GGA-PBEsol gives Sn$_{2}$AlIn$_{2}$Mg (Ibam, no. 72) a ΔH$_{f}$ of -0.01 eV atom⁻¹.
HSE gives a (100) surface slab of CuPd$_{2}$Fe (film thickness ca. 8 Å, Miller indices {110} in the underlying tetragonal lattice, Ag substitution at the outermost Cu positions) (remark: doubtful: the cells may be in different spin or electronic states, so their differences needn't come from the stated change) a magnetic moment per atom of 0.99 Bohr magnetons per atom.
HSE predicts that a neutral S monovacancy (v$_{S}$) (next to 2 In, 1 Mg and 1 V) in In$_{3}$VMg$_{2}$S$_{8}$ (R$\bar{3}$m, no. 166) (28-atom supercell) has an electronic density of states near the Fermi level (within about 0.4 eV) of 0.016 states/eV per atom, a cell spin magnetic moment of 6 μB and a maximum local spin moment of 2.545 μB.
HSE predicts that ordered Al$_{0.5}$In$_{0.5}$N (P4/mmm, no. 123) has a Θ$_{D}$ (elastic) of 704.4 K.
HSE gives Cu substituting for Cr in WCrMn4 (F-43m) (1 in 4) (remark: doubtful: the cells may be in different spin or electronic states, so their differences needn't come from the stated change) an electronic density of states near the Fermi level (within about 0.4 eV) of 0.325 states/eV per atom.
r²SCAN predicts that an Ir substitutional on Ti (Ir$_{Ti}$) (12-fold site) in Ti$_{5}$Se$_{4}$ (I4/m, no. 87) (1/15 substitution) has an electronic density of states near the Fermi level (within about 0.4 eV) of 0.740 states/eV per atom.
GGA-PBEsol gives Al$_{4}$PdSi(110) (I4$_{1}$/amd, no. 141) (8.4 Å thin film) a vacuum work function of 4.48 eV.
GGA-PBEsol predicts that a Tl substitutional on Al (Tl$_{Al}$) in C54 Al$_{2}$Ru (doped with 25% thallium) has a calculated HOMO-LUMO gap of 0.000 eV.
HSE gives MoTi$_{2}$(001) (I4/mmm, no. 139) (14.1 Å thin film) a calculated band gap of 0.00 eV.
GGA-PBEsol gives a B substitutional on C (B$_{C}$) (site 4 of 6) in V$_{3}$NbTa$_{4}$C$_{8}$ (Pmm2, no. 25) (1/16 substitution) an electronic density of states near the Fermi level (within about 0.4 eV) of 0.418 states/eV per atom.
MACE-MPA-0 (machine-learned potential) gives a neutral Ba monovacancy (V$_{Ba}$) (next to 2 Se and 4 Te) in ordered BaSe$_{0.25}$Te$_{0.75}$ (Cmmm, no. 65) (32-atom simulation cell, with respect to the elemental phases) an E$_{f}$ of 4.23 eV.
optB88-vdW predicts that a Cd substitutional on Nb (Cd$_{Nb}$) (site 2 of 2) in monoclinic NbTe$_{2}$ (1/9 substitution) has an electronic density of states near the Fermi level (within about 0.4 eV) of 0.555 states/eV per atom.
r²SCAN predicts that a Pt substitutional on Ni (Pt$_{Ni}$) (site 1 of 2) in IrNi$_{2}$MgO$_{6}$ (R3, no. 146) (1/8 substitution) (remark: doubtful: the moment doesn't fit the electron count, so bands are partly filled on this k-mesh) has a cell spin magnetic moment of 11.79 μB and a maximum local spin moment of 1.415 μB.
GGA-PBEsol predicts that NiRu$_{3}$ (P$\bar{6}$m2, no. 187) has a calculated band gap of 0.00 eV.
Measurements on TiCo3 (Pm-3m) find a = 3.571 Å (diffraction). r²SCAN gives L12 TiCo3 (Pm-3m) (remark: doubtful) a cell parameter a of 3.587 Å.
In the lab, bulk Ni3B (Pnma) shows a band gap of 0 eV (a metal, no gap). HSEsol gives Ni$_{3}$B(100) (Cmcm, no. 63) (4.1 Å thin film) a calculated band gap of 0.00 eV.